{"formula": "orthorhombic SbIF2", "sg": "Pca21", "xc": "r²SCAN+D4", "volume [Å³/atom]": 24.8}
{"formula": "tetragonal Cu2La2O5", "sg": "P42/m", "lab value": "Cu2La2O5 (Pbam): volume 12.52 Å³/atom (296 K, diffraction)", "xc": "r²SCAN+U", "volume [Å³/atom]": 13.6}
{"formula": "orthorhombic ZnCdSb4", "sg": "F222", "xc": "r²SCAN+rVV10", "volume [Å³/atom]": 29.2}
{"formula": "orthorhombic La2LiSbS5", "sg": "Pnma", "xc": "DFT (r2SCAN)", "volume [Å³/atom]": 22.2}
{"formula": "chalcopyrite ZnSiSb2", "xc": "HSEsol", "volume [Å³/atom]": 26.8}
{"formula": "trigonal Ge3N4", "sg": "P31c", "xc": "DFT (r2SCAN)", "volume [Å³/atom]": 12.4}
{"formula": "Re3N", "sg": "P-6m2", "xc": "DFT (r2SCAN)", "volume [Å³/atom]": 12.2}
{"formula": "triclinic Sn3Mg4O10", "sg": "P-1", "xc": "DFT (r2SCAN)", "volume [Å³/atom]": 11.1}